DFT results

HSE06 gives CaBe2Ge2-type Ni2CeAs2 (remark: doubtful: it includes the strain energy of another functional's geometry) a ΔEf of -0.94 eV atom⁻¹. r²SCAN predicts that the (110) surface plane of Y2MgCa (P4/mmm) (7.9 Å thick film) has a surface energy γ of 0.85 J/m². optPBE-vdW gives ordered CsK0.5Rb0.5Te2Se (Cm) an alloy formation enthalpy from the Cm parent compounds Cs2KRbTe6 and Cs2KRbSe6 of 44.80 meV atom⁻¹. rev-vdW-DF2 predicts that Hf2NbTe2 (I4/mmm) has a density of states within about 0.4 eV of the Fermi energy of 0.528 states/eV per atom. PBEsol gives a film, in (100) orientation, of TiWTa2C4 (thickness ~9 Å, Zr replacing the outermost Ti atoms) a nearest-neighbor distance averaged over all atoms of 2.101 Å, a thickness excluding van der Waals radii of 6.745 Å and a distance from a substituted site to the nearest host atom in the film of 2.191 Å. LDA predicts that Cu2BeSiS4 (I-42m) has a calculated widest DOS gap near the Fermi level EF of 1.458 eV and a calculated energy of the lowest unoccupied state relative to the highest occupied state of 1.458 eV. HSE12 predicts that SnPbSTe (P21/m) has a calculated minimum vertical band gap of 1.006 eV. r²SCAN gives a H atom occupying an O lattice site (site 2 of 3) in Mo2Ag6O7F3Cl (P3m1) (1 out of 14) an energy of substitution of 3.30 eV. HSE06 gives Zn3Pt4Mn (Pmmm) a magnetic moment of 0.60 μB/atom. r²SCAN gives L10 AuCu (P4/mmm) an a-axis lattice constant of 2.853 Å and a lattice constant c of 3.570 Å. In experiments on it, a = 2.8, c = 3.67 Å (diffraction). r²SCAN predicts that a Nb atom occupying a Sn lattice site in SnCa2O4 (Pbam) (1 out of 4) has an a-axis lattice constant of 5.722 Å, a lattice constant b of 9.672 Å, a lattice constant c of 3.288 Å, an average distance from the dopant site to its 6 nearest neighbors of 2.086 Å and an atomic volume change ΔΩ/Ω0 of -0.174 %. r²SCAN gives CoMgO3 (R-3) an a-axis lattice constant of 4.882 Å, a lattice constant c of 13.52 Å, a calculated density of 4.686 g/cm³, a nearest-neighbor distance averaged over all atoms of 1.885 Å and a closest atom–atom distance of 1.855 Å. r²SCAN predicts that Zn5Ni4Ir (P4/mmm) has a density of states within about 0.2 eV of the Fermi energy of 0.401 states/eV per atom. PBEsol gives neutral C on the Si site (site 4 of 4) in TiSi4C5 (Cm) (30-atom supercell, elemental reference states) a defect formation energy of 3.75 eV. PET-OMat-S+D3(BJ) (machine-learned potential) predicts that AuCs2As (Cmcm) has a ΔEf of -0.48 eV atom⁻¹. vdW-DF predicts that a Sn atom occupying an Al lattice site in AlCd2LiSe4 (I-4) (1 out of 5) has a net magnetic moment of the simulation cell (spin only) of 0.920 μB and a largest atomic spin magnetic moment of 0.164 μB. r²SCAN gives a neutral Se vacancy in PtLa2Se (P63/mmc) (32-atom supercell) a mean outward displacement of first-shell atoms from the defect site of 0.046 Å and a maximum atomic displacement in the host lattice of 0.046 Å. r2SCAN+rVV10 predicts that a Ga atom occupying a Si lattice site in a sheet of InSiTe3 (1 out of 6) has a work function of 5.56 eV. LDA predicts that a Nb atom occupying a Ta lattice site in PtTaSe3Te (Cm) (x_Nb = 25%) has a density of states within about 0.4 eV of the Fermi energy of 0.479 states/eV per atom. r2SCAN+SOC gives the (100) surface plane of AlIr2TiY (I-4m2) (4.0 Å thick film) (remark: doubtful) a density of states within about 0.2 eV of the Fermi energy of 0.721 states/eV per atom. HISS predicts that a film, in (100) orientation, of SnCo2Zr2 (approximately 11 Å thick, indexed in the ordered unit cell, with Fe on the outermost Co sites) (remark: doubtful) has a work function of 3.63 eV. SOGGA gives a Pb atom occupying a vanadium lattice site in AlV2C MAX phase (x_Pb = 25%) (remark: doubtful: the cells may differ in a second way, such as a distortion that only some of them made, so their differences needn't come from the stated change) a density of states within about 0.4 eV of the Fermi energy of 0.546 states/eV per atom. PBE0-1/3 gives a Zn atom occupying a Cd lattice site in Bi2CdCa2 (Cmc21) (1 out of 6) a calculated widest DOS gap near the Fermi level EF of 1.425 eV and a calculated energy of the lowest unoccupied state relative to the highest occupied state of 1.425 eV. r²SCAN predicts that a neutral Be vacancy (site 2 of 3) in Zn2HgBe3Te6 (P3m1) (36-atom supercell) has a mean outward displacement of first-shell atoms from the defect site of -0.019 Å and a maximum atomic displacement in the host lattice of 0.520 Å. MVS gives the (001) surface plane of Nb2Ta8Zr (C2/m) (7.1 Å thick film) a density of states within about 0.2 eV of the Fermi energy of 1.011 states/eV per atom. r²SCAN gives Ag substituting for Au in YAu4 (C2/m) (1 in 24) an a-axis lattice constant of 9.536 Å, a lattice constant b of 4.214 Å, a lattice constant c of 6.710 Å, an average distance from the dopant site to its 12 nearest neighbors of 2.994 Å and an atomic volume change ΔΩ/Ω0 of 0.072 %. r2SCAN+rVV10 predicts that Co2La2Mg (Immm) has a density of states within about 0.2 eV of the Fermi energy of 0.639 states/eV per atom. HISS gives PdBaO3 (C2/m) a calculated E_gap of 4.18 eV. SevenNet-l3i5 (machine-learned potential) gives a neutral O vacancy (site 8 of 9) in La5LuO9 (P3m1) (45-atom cell, from the pure elements) a defect formation energy of 5.83 eV. PBEsol gives Nb5SiAs2 (C2/c) (remark: doubtful: it relaxed to a cell whose proportions differ from the given one's by over 8%) a density of states within about 0.4 eV of the Fermi energy of 0.548 states/eV per atom. PBEsol predicts that the (11-20) surface plane of ordered Cd0.6Zn0.4Se0.2Te0.8 (R3m) (4.4 Å thick film) has a surface energy γ of 0.24 J/m². MACE-MPA-0 (machine-learned potential) gives the (100) surface of CaIrSn (P4/nmm) (6.6 Å film) a surface energy γ of 0.78 J/m².